Computed values

At the PBE level, MoCrO5S (space group Pm, No. 6) (remark: doubtful) shows a me* of 3.80 m_e.

According to vdW-DF-cx, a nanosheet of CoSBr (space group Pmmn, No. 59) (1L) has a cleavage energy of 0.36 J/m².

At the LDA level, KAlF4 (space group P4/mbm) (remark: doubtful: it includes the strain energy of another functional's geometry) shows a ΔHf of -3.65 eV atom⁻¹.

At the PBE level, the (100) surface of FeBiI (space group Pmn21) (3.7 Å film) shows a net magnetic moment μ of 0.83 μ_B/atom.

According to PBEsol, the (100) surface of Pd4ZnAl (space group Pmn21) (6.1 Å film) has a density of states within about 0.2 eV of the Fermi energy of 0.442 states/eV per atom.

At the r2SCAN+rVV10 level, YNiO3 (space group Pnma, No. 62) shows a maximum local spin moment of 0.961 Bohr magnetons. In the lab, YNiO3 (monoclinic distorted perovskite, insulating state, P21/c) shows an ordered moment of 1.4 μB (powder, for Ni).

According to PBE, a neutral Sb-on-Bi antisite in Rb2Mg2SbBi (space group P4mm) (24-atom cell, from the pure elements) has a defect formation enthalpy ΔHf of -0.31 eV.

According to BLYP, the neutral Ta_i defect in TaC (space group P63/mmc, No. 194) (supercell size: 32 atoms, chemical potential limit: C-rich) (remark: doubtful: it includes the strain energy of another functional's geometry) has a defect formation enthalpy ΔHf of 7.81 eV.

According to PBE, a (010) slab of CoCuSi2 (space group Pmn21, No. 31) (10.4 Å slab) has a work function Φ of 4.70 eV.

According to PBEsol, Hf4N3 (space group I4/mmm, No. 139) has a density of states within about 0.2 eV of the Fermi energy of 0.431 states/eV per atom.

At the LDA level, ordered Ge0.125Si0.875 (space group R3m, No. 160) (+1% biaxial strain in the (0001) plane ({111} of the parent cubic lattice)) shows a theoretical widest DOS gap near the Fermi level EF of 0.365 eV and a theoretical energy gap between occupied and unoccupied states of 0.365 eV.

According to r²SCAN, a nanosheet of TiPtS3Te (remark: doubtful) has a work function Φ of 4.45 eV.

According to LDA, a (110) slab of rock-salt TiN (space group Fm-3m, No. 225) (10.3 Å slab) has a surface formation energy of 3.25 J/m².

According to PBE+D3(BJ), a sheet of WTeS (space group C2/m) (1 layer) has an electron affinity of 3.44 eV.

According to PBE, Zr2TiN3 (space group I4/mmm, No. 139) has a density of states within about 0.2 eV of the Fermi energy of 0.380 states/eV per atom.

According to r²SCAN, ordered Sn0.25Si0.75O2 (space group Immm, No. 71) has an orientationally averaged effective hole mass (harmonic average) of 1.347 m_e.